{"formula": "Ba4Ge3S9Cl2", "sg": "P63", "xc": "r²SCAN", "a-axis lattice constant [Å]": 9.894, "length of lattice vector c [Å]": 12.165, "experiment": "a = 9.82, c = 12.054 Å (hexagonal)"}
{"formula": "TmAu2", "sg": "I4/mmm", "xc": "HSEsol", "a-axis lattice constant [Å]": 3.629, "length of lattice vector c [Å]": 8.852, "experiment": "a = 3.644, c = 8.896 Å (diffraction)"}
{"formula": "Fe3P", "sg": "I-4", "xc": "optB88-vdW", "a-axis lattice constant [Å]": 9.049, "length of lattice vector c [Å]": 4.374, "experiment": "a = 9.11, c = 4.46 Å (Fe3P type)"}
{"formula": "D019 Sc3In", "xc": "revTPSS", "a-axis lattice constant [Å]": 6.362, "length of lattice vector c [Å]": 5.163, "experiment": "a = 6.42, c = 5.18 Å (X-ray diffraction)"}